| compound | space group | case | functional | result | expt. |
|---|---|---|---|---|---|
| NbWS3Se | P3m1, #156 | - | PBE+D3(BJ) | lattice constant a 3.258 Å; lattice constant c 12.11 Å | - |
| LiAg2Au | Fmmm, #69 | - | PBE | volume 17.1 Å³/atom | - |
| TaN (tantalum mononitride) | P63/mmc, #194 | - | PBE | volume 10.9 Å³/atom | volume = 9.89 Å³/atom (diffraction) |
| Hg2Zn3S4Se | Imm2 | (010) surface, 5.9 Å film | LDA | electron affinity 4.31 eV | - |